Computed values

formula, space group, system, functional, remark, result, experiment
MgCu2InGaS5, Cm, -, r²SCAN, -, mean electron mass 0.17 electron masses, -
LaWN3, Cmcm, -, LDA, -, calculated band gap 1.27 eV, LaWN3 (R3c): band gap = 1.2 eV (powder)
MgAgCu, P4/nmm, -, SCAN+rVV10, -, density of states within about 0.2 eV of the Fermi level 0.295 states/eV per atom, -
SrOs2O6, P-31m, -, rev-vdW-DF2, -, volume 14.0 Å³ per atom, -
Au6Cu, P4/mmm, -, SOGGA, -, density of states within about 0.2 eV of the Fermi level 0.287 states/eV per atom, -
ordered MgSe0.5Te0.5, R-3m, -0.5% [1-100] uniaxial strain, PET-OMat-S (machine-learned potential), without LO-TO splitting, top optical phonon 296 cm⁻¹, -
Fe2Co, I4/mmm, P = 4 GPa, PBEsol+SOC, -, net moment 2.32 μB per atom, -
Li2LuAlO4, I-42m, -, PBEsol, -, lowest optical phonon at the zone centre (negative if imaginary) 177.3 cm⁻¹; mean electronic relative permittivity 3.687; long-wavelength refractive index (mean over directions) 1.920; birefringence (extraordinary less ordinary index) 0.004, -
Ru2RhNiAl4, Pmm2, -2% [100] uniaxial strain, HISS, -, volume 12.5 Å³ per atom, -
Zr5Ag, P4/mmm, -, PBEsol, -, resistivity at 300 K 70.9 μΩ cm, -
BeZn2Te3, P3m1, P = 0.5 GPa, r²SCAN+SOC, -, volume 26.4 Å³ per atom, -
Zn2Sn2Bi3As, C2, -, LDA, without LO-TO splitting, top optical phonon 238 cm⁻¹, -